DFT results

[PBEsol] AlIn₂As₂Sb [P3m1]: cell volume per atom = 28.3 Å3/atom
[PBEsol] HgCd₇S₈ [Cm], -1% biaxial strain in the (010) plane: strain energy Es = 1.394 meV atom⁻¹, average in-plane normal stress (+ tensile, − compressive) = -0.763 GPa
[PBE] In₃Ag₂Au [Amm2], +1% uniaxial strain along [100]: density of electronic states g(E) within roughly 0.2 eV on either side of the Fermi level = 0.284 states/eV per atom
[LDA] Hg₂CaSb₂ [I4/mmm] (remark: doubtful: it relaxed to a cell whose proportions differ from the given one's by over 8%): formation energy per atom = -0.27 eV atom⁻¹
[Tersoff (force field)] zincblende SiGe: Voigt–Reuss–Hill shear modulus = 56.96 GPa, Young's modulus E in the Hill approximation = 140.1 GPa, relative total energy (Pmma phase taken as zero) = 1.65 meV atom⁻¹, Hill-averaged Poisson ratio = 0.230, Vickers hardness predicted by an empirical model = 8.601 GPa, polycrystalline longitudinal sound velocity = 6.424 km s⁻¹
[MACE-MPA-0 (machine-learned potential)] SrIn2As2 [P63/mmc], -3.6% uniaxial strain along [11-20]: cell volume per atom = 28.8 Å3/atom
[r2SCAN+rVV10] K₂SbNbO₆ [Pm], +1.5% shear strain between [100] and [010]: effective mass of electrons = 0.27 m₀
[PBEsol] CoTh₂N₃ [Immm]: formation energy per atom = -1.44 eV atom⁻¹
[B3LYP] KHV₂O₆ [R3]: calculated bandgap energy = 3.94 eV
[PBE] SnHf₃O₈ [Amm2], +0.75% uniaxial strain along [001]: maximum first-shell Sn–neighbour separation r_max = 2.080 Å, mean ε_trans = -0.080 %
[PBE] Ni4GeSi3 [R3], -2.4% biaxial strain in the (0001) plane: density of electronic states g(E) within roughly 0.2 eV on either side of the Fermi level = 0.409 states/eV per atom, strain energy Es = 10.81 meV atom⁻¹, average in-plane normal stress (+ tensile, − compressive) = -6.036 GPa
[PBE] WVO4 [I-4m2], started as F222: formation energy per atom = -2.08 eV atom⁻¹
[PBEsol] Na₃AsSe₃ [P2₁3], -2.4% biaxial strain in the (001) plane: hole effective mass mh* harmonically averaged over directions = 1.695 m₀, strain energy Es = 4.293 meV atom⁻¹, average in-plane normal stress (+ tensile, − compressive) = -1.044 GPa
[PET-OMAD-S (machine-learned potential)] Ga₂NAs [P3m1], +1% biaxial strain in the (10-10) plane: cell volume per atom = 16.8 Å3/atom
[PBE] vacancy-ordered double perovskite ZrCs₂Cl₆: a-axis lattice constant = 10.77 Å, theoretical density = 3.027 g cm⁻³, mean NN distance = 2.781 Å [experimental value: a = 10.306 Å (12 K, powder X-ray diffraction), density 3.33 g/cm³ (cubic)]
[PBE] AlGa₂N₃ [P3m1], +2% biaxial strain in the (11-20) plane, other dimensions held: calculated bandgap energy = 2.07 eV [experimental value: AlGa2N3 (alloy, P63mc): band gap 4.09 eV (film, photoluminescence peak)]
[MACE-MPA-0 (machine-learned potential)] Ta₂Y₂O₉ [C2/m] (remark: without LO-TO splitting): highest Γ-point phonon frequency = 906 1/cm
[PET-OMat-S (machine-learned potential)] PtAs₂ [C2/c], on the lattice of NiAs2 (remark: without LO-TO splitting): highest Γ-point phonon frequency = 333 1/cm
[PBEsol] VS₂, 2D sheet: average in-plane Young's modulus Y2D = 96.09 N/m
[PET-OMAD-S+D3(BJ) (machine-learned potential)] W4S7Se [Pm]: formation energy per atom = -0.97 eV atom⁻¹
[PBE] SnK₄S₄ [P4̄3m], +0.75% biaxial strain in the (001) plane: strain energy Es = 0.294 meV atom⁻¹, average in-plane normal stress (+ tensile, − compressive) = 0.230 GPa
[r2SCAN+rVV10] PbGe₃ [P4̄m2]: B0 = 55 GPa
[PBEsol] InSc₄N₅ [R3̄m], -0.75% uniaxial strain along [11-20]: cell volume per atom = 11.4 Å3/atom
[PBE] VTaTi₂Si₈ [C222]: calculated bandgap energy = 0.00 eV
[PBE] Nb₂Ta₂AsP₃ [C2], +2% uniaxial strain along [100], other dimensions held: strain energy Es = 7.991 meV atom⁻¹, uniaxial stress (+ tensile, − compressive) = 7.852 GPa
[AM05] L12 AuCu3 [Pm-3m], +3% uniaxial strain along [001], other dimensions held: calculated bandgap energy = 0.00 eV [experimental value: unstrained AuCu3 (Pm-3m): band gap 0 eV (a metal, no gap)]
[PBEsol] LiMg₂Ge [F4̄3m]: cell volume per atom = 18.5 Å3/atom
[GW (G0W0 from LDA)] zinc-blende GaN [F-43m], +3% biaxial strain in the (001) plane: calculated bandgap energy = 2.63 eV [experimental value: unstrained GaN (zincblende, F-43m): band gap 3.23 eV (298 K)]
[r2SCAN] Ni₂Co₄FeMn [P3m1], +2% biaxial strain in the (0001) plane: density of electronic states g(E) within roughly 0.2 eV on either side of the Fermi level = 0.625 states/eV per atom, degree of spin polarisation around EF = -52.74 %, largest atomic spin magnetic moment = 3.150 μ_B
[PBEsol] MgZn3O4 [Amm2], -2.4% uniaxial strain along [010]: a-axis lattice constant = 3.225 Å, b-axis length = 6.296 Å, length of lattice vector c = 9.265 Å, theoretical density = 5.022 g cm⁻³, mean NN distance = 1.965 Å, min. O–1NN distance = 1.959 Å
[PBE] Ga₄NiCo₈Nb₃ [Pm3̄m]: cell volume per atom = 12.8 Å3/atom
[r2SCAN+D3(BJ)] InSc₂YN₄ [I4̄m2]: cell volume per atom = 12.4 Å3/atom